Simulation summary

formula; space group; case; functional; remark; result; experiment
Li₂AlTaO₅; #129; -; r²SCAN+D4; -; volume 10.8 A^3/atom; -
Tb₂TeO₆; #162; -; HSE06; 4f levels left out; theoretical minimum direct band gap 4.61 eV; -
Li₂CuAs; #194; -; r2SCAN; -; enthalpy of formation -0.59 eV atom⁻¹; -
YFe₂O₄; #12; -; r²SCAN+U; -; magnetic moment 0.00 μB/atom; -
Rb2AgNbS4; Fddd; -; r2SCAN; -; "mass per unit volume 3.44 g cm⁻³; crystal binding energy relative to isolated atoms 4.03 eV atom⁻¹"; -
aragonite-type lanthanum orthoborate; -; -; r2SCAN; -; theoretical minimum direct band gap 5.29 eV; -
lanthanum oxide fluoride; #129; -; HSE06; -; theoretical energy band gap 3.80 eV; -
pseudobrookite iron(III) titanate; -; -; r²SCAN+U; -; "largest atomic magnetic moment 3.90 Bohr magnetons; saturation magnetic polarisation J_s 0.00 T; E(lowest non-FM order) − E(FM) -116 meV per magnetic atom"; -
Mn(OH)Cl; P63mc; -; r²SCAN+U+rVV10; -; "largest atomic magnetic moment 4.24 Bohr magnetons; saturation magnetic polarisation J_s 0.00 T; E(lowest non-FM order) − E(FM) -5 meV per magnetic atom"; -
Ba2CdS3; Cmc21; -; r²SCAN+rVV10; -; "mass per unit volume 4.75 g cm⁻³; crystal binding energy relative to isolated atoms 4.37 eV atom⁻¹"; -
ZrSe₄; #65; -; HSE06+D3; -; magnetic moment 0.00 μB/atom; -
Ca₂MgSb₂; #36; spin-restricted; r2SCAN; -; volume 30.1 A^3/atom; -
Li₂SnSe₃; #162; -; HSE06; -; theoretical energy band gap 1.27 eV; -
Li₅O₂(O₂); #12; -; r²SCAN+rVV10; -; volume 8.9 A^3/atom; -
Sr₃Co₂O₅I₂; #12; -; HSE06; -; theoretical energy band gap 1.57 eV; -
sodium nickelate; #15; -; r²SCAN+U; -; volume 9.8 A^3/atom; NaNiO2 (C2/m): volume 9.98 Å³/atom (diffraction)